Crystal, Symmetry, Case, Theory, Remark, Calculated band gap Eg [eV], experimental value
LuNbO4, P-4m2, -, HSE03, -, 2.78, -
WMoSe₃Te, P3m1, -1.5% [1-100] uniaxial strain, HSE06@PBE, -, 1.08, -
KCuNbN₂, P-4m2, -, PBEsol, -, 0.00, -
gamma-Si3N4, Fd-3m, -, revTPSS, -, 3.39, "band gap = 4.85 eV (powder, soft X-ray emission and absorption)"
InTe, -, sheet, PBE0@PBE, -, 2.59, -
gallium(III) nitride (GaN), -, "under biaxial strain of +3% in the (0001) plane, other dimensions fixed", GW (G0W0@PBE), -, 2.54, "unstrained GaN (wurtzite, P63mc): band gap = 3.5 eV"
KCs3BrICl2, P4/mmm, -, HSE06@PBE, -, 5.13, -
CuScF₂Cl₂, P4mm, -, r²SCAN, doubtful: so small a gap may close between the k-points, 0.08, -
MoSTe, R3m, "+2% [1-100] uniaxial strain, lateral dimensions fixed", HSE06@PBE, -, 0.87, -
GaAlSb2, P3m1, -, WC, doubtful: the gap is so narrow that the bands may be crossed or inverted, 0.14, -
V₅B₂Si, I4/mcm, (100) in-plane biaxial strain of -1.6%, r²SCAN, -, 0.00, -
aluminium arsenide (AlAs), -, -, PBE+D3, -, 1.47, band gap = 2.16 eV
Mn₅C₂, C2/c, (001) in-plane biaxial strain of +1.5%, PBEsol, -, 0.00, -
TiPtS₄, P2/m, -, PBE, -, 0.40, -
Ge₃SiC₂, P3m1, at a pressure of 0.5 GPa, RPBE, -, 0.00, -
InGaN₂, P3m1, (10-10) in-plane biaxial strain of +2%, LDA, -, 0.20, "In0.5Ga0.5N (alloy, wurtzite, P63mc): band gap = 1.75 eV (film, 295 K, optical absorption)"